Compound, Symmetry, Case, experiment, Method, Smallest direct quasiparticle gap from G0W0 on top of r2SCAN [eV], Smallest vertical gap minus band gap by single-shot GW on r2SCAN orbitals [eV]
SrHF, "Pnma, no. 62", start: r²SCAN, -, G0W0 from r2SCAN, 7.53, 0.19
TaO₂Br, "Cmcm, no. 63", -, -, G0W0 from r2SCAN, 3.68, 0.05
LiBe₂AlS₄, "I4̄, no. 82", -, -, G0W0 from r2SCAN, 5.03, 0.00
BaS3, P-421m, start: r²SCAN, "BaS3 (P-421m): optical gap 2.6 eV (give or take 0.1, at room temperature, from a Tauc plot of transmittance, on a polycrystalline film)", G0W0 from r2SCAN, 3.02, 0.00